First-principles data

formula	symmetry	system	observed	theory	result
LaLuNb₂O₈	Cm	-	-	r2SCAN meta-GGA	average nearest-neighbor distance around La (CN = 9) 2.618 Å; average nearest-neighbor distance around Lu (CN = 9) 2.564 Å
SrHfO₃ (strontium hafnate)	R3̄c	-	SrHfO3 (Pnma): band gap = 6.1 eV (film, spectroscopic ellipsometry)	HSE06 hybrid DFT	theoretical lowest direct band-gap energy E_dir 5.819 eV
ZnHgC4N4Se3S	P1	-	-	r2SCAN meta-GGA	average electron effective mass 1.58 m₀
B2 RhY	-	-	volume = 19.77 Å³/atom (diffraction)	optB88-vdW	volume per atom 20.1 Å^3/atom
ScZrZn₄Ga₂	P6̄m2	-	-	MACE-MPA-0 (machine-learned potential)	volume per atom 16.9 Å^3/atom
Sr₂CuO₃ (distrontium cuprate)	Immm	+1.2% biaxial strain parallel to (001)	unstrained Sr2CuO3 (Immm): volume = 14.54 Å³/atom (diffraction)	r2SCAN meta-GGA	volume per atom 14.7 Å^3/atom
InGa6P5As2	R3m	-	-	MN12-SX	theoretical lowest direct band-gap energy E_dir 1.112 eV
Ba₃NiO₄	R3̄c	uniaxial [112̄0] strain of -1.2%	-	rigid-ion Morse (force field)	volume per atom 18.8 Å^3/atom